First-principles data

wolframite-type ScNbO4
functional: MPB, on r²SCAN with the gap of HSE06
short-wavelength limit of anomalous group-velocity dispersion in a waveguide: 589 nm

Ti3CN2 [Immm]
functional: r²SCAN+DMFT at 600 K with no U on the anions
∫σ_DMFT(ω)dω/∫σ_band(ω)dω for ħω below 0.5 eV: 94 %
visible light transmittance of a 10 nm film (DMFT): 59.9 %
DMFT solar absorptance of a flat metal surface: 42 %
absorption coefficient at a wavelength of 633 nm from dynamical mean-field theory: 29.9 per μm
DMFT reflectance at 633 nm: 30 %
band gap in the paramagnetic state (DMFT optics): 0.0 eV

CdAs2 [I4_122]
functional: r²SCAN+rVV10
calculated density: 5.83 g/cc
decomposition energy (negative if stable): -25 meV per atom
energy of cohesion: 2.62 eV/atom
lab value: density = 5.88 g/cm³ (tetragonal)

Sr2IrO4 [I4/mmm], (1 0 0) face
functional: r2SCAN meta-GGA
surface formation energy: 1.04 J m⁻²

Cu2ZnSiSe2S2 [C2]
functional: DD-r²SCANH with spin-orbit coupling
calculated bandgap energy: 2.14 eV

Ti(SeO3)2 [P2_1/c]
functional: r2SCAN meta-GGA
calculated density: 3.94 g/cc
decomposition energy (negative if stable): -55 meV per atom
energy of cohesion: 4.61 eV/atom

Ba2TaNb4O9 [P4/mmm]
functional: r²SCAN, for the best-conducting or the mean polarisation
ħω at interband Im ε = 1 (best-conducting or mean polarization): 0.69 eV

Ta3Be2 [P4/mbm], (1 0 1) face
functional: r2SCAN meta-GGA
surface formation energy: 3.10 J m⁻²

SeO2 [P42/mbc]
functional: r²SCAN+rVV10
calculated bandgap energy: 4.03 eV

MgBeSi2P4 [I-4]
functional: perturbation theory (r²SCAN)
high-frequency dielectric constant used as input to AMSET: 8.3

GeSe2 [I-42d]
functional: strained cells' stresses (r²SCAN)
AMSET input longitudinal modulus: 38 GPa

ScCoGa5 [P4/mmm], (1 1 2) face, non-spin-polarized
functional: r2SCAN meta-GGA
surface formation energy: 1.24 J m⁻²

NaCuO [I4/mmm]
functional: HSE06 hybrid DFT
V/N: 15.3 Å³/atom
lab value: volume = 15.27 Å³/atom (diffraction)

Zn2SeS [I-42d]
functional: HSE06 hybrid DFT
V/N: 21.5 Å³/atom

InGeSe [R-3m]
functional: HSE06 hybrid DFT
minimum vertical separation between the two lowest conduction bands near the CBM (HSE06, up to 5 eV): 0.81 eV

Ta2Ni3Ga [P6_3/mmc], (11-23) face
functional: r2SCAN meta-GGA
surface formation energy: 2.57 J m⁻²

Sr3Ag2 [R-3]
functional: r²SCAN+rVV10
magnetic moment: 0.00 μB per atom

LaSc2S4 [Pnma]
functional: r2SCAN meta-GGA
ΔE_f: -2.32 eV/atom

CdSbP [P3m1]
functional: optB86b-vdW
magnetic moment: 0.00 μB per atom

Co3(BO3)2 kotoite
functional: HSE06 hybrid DFT
remark: the magnetic order is undecided
magnetic moment: 0.27 μB per atom

Mg30CdZnO32 [P4/mmm]
functional: r2SCAN meta-GGA
bulk modulus K: 167 GPa

ordered Mg0.75Cd0.25O [Cm]
functional: r2SCAN meta-GGA
magnetic moment: 0.00 μB per atom

Hf3GaC2 [P63/mmc]
functional: r2SCAN meta-GGA
lowest principal value of ρ_e-ph at 300 K from the r2SCAN functional: 15.47 μΩ·cm

BaTiOF4 [Pbcm]
functional: r2SCAN meta-GGA
modulus of rigidity: 28 GPa
E-modulus: 74 GPa